1. tetragonal vanadium gold antimonide VAuSb (No. 129): r²SCAN+rVV10 V/N 19.2 Å^3/atom
2. tetragonal molybdenum arsenide Mo3As5 (No. 118): r²SCAN+rVV10 V/N 16.2 Å^3/atom
3. Hf4PtSi5 (P-1): r²SCAN V/N 16.4 Å^3/atom
4. Au3SbSe4 (C2/m), no spin: r²SCAN+rVV10 V/N 24.6 Å^3/atom
5. cubic silver indium sulfide AgInS2 (No. 227): r²SCAN V/N 19.9 Å^3/atom; vs measured: AgInS2 (R-3m): volume = 19.76 Å³/atom (diffraction)
6. CuNi2CrO6 (P21/m): r²SCAN+U V/N 10.3 Å^3/atom
7. monoclinic MgIn2SiN4 (No. 14): r²SCAN V/N 13.2 Å^3/atom
8. AgMnSbO4F2 (P-1): r²SCAN+U+rVV10 V/N 11.4 Å^3/atom
9. monoclinic copper tantalum oxide Cu4TaO4 (No. 3): r²SCAN V/N 12.8 Å^3/atom
10. orthorhombic titanium boride Ti3B (No. 63): r²SCAN V/N 14.2 Å^3/atom
11. SrLa2Re4O12 (R3): HSE06 V/N 13.4 Å^3/atom
12. hexagonal intermetallic ZrTi2Nb (No. 191): r²SCAN V/N 19.2 Å^3/atom
13. triclinic copper mercury tin oxide Cu2Hg2SnO5 (No. 1): r²SCAN+rVV10 V/N 13.1 Å^3/atom
14. MgAlVO4 (Cmcm): r²SCAN V/N 10.5 Å^3/atom
15. monoclinic gallium aluminum molybdenum telluride GaAl2MoTe6 (No. 13): r²SCAN+rVV10 V/N 27.1 Å^3/atom
16. triclinic strontium iron gold sulfide Sr2FeAuS4 (No. 2): r²SCAN V/N 27.2 Å^3/atom
17. tetragonal intermetallic Hf4W7Tc3Zn2 (No. 123): r²SCAN V/N 16.6 Å^3/atom
18. triclinic gallium boride Ga2B (No. 2): r²SCAN V/N 16.1 Å^3/atom
19. monoclinic lanthanum magnesium nickel oxide La2MgNiO5 (No. 11): r²SCAN+U V/N 13.5 Å^3/atom
20. monoclinic BiGeS4 (No. 13): r²SCAN+rVV10 V/N 25.5 Å^3/atom
21. GaZrO4 (I4/mcm): r²SCAN V/N 10.7 Å^3/atom
22. orthorhombic barium cobalt sulfide Ba2CoS3 (No. 62): r²SCAN V/N 26.5 Å^3/atom
23. rhombohedral titanium vanadium oxide TiVO3 (No. 161): HSE06 V/N 10.3 Å^3/atom
24. triclinic barium zirconium tungsten nitride BaZrWN4 (No. 1): r²SCAN V/N 19.0 Å^3/atom